Calculated properties

Calculations on Hf2SnO6 (P-3m1) with HSE06@PBE yield a calculated smallest direct gap of 4.822 eV.
Calculations on BST50 (Amm2) (+3% isotropic strain within the (001) plane) with hybrid DFT (HSE06) yield a calculated smallest direct gap of 3.715 eV. In the lab, BaSrTi2O6 (alloy, Pm-3m) shows a smallest direct gap of 3.96 eV (film, optical transmittance).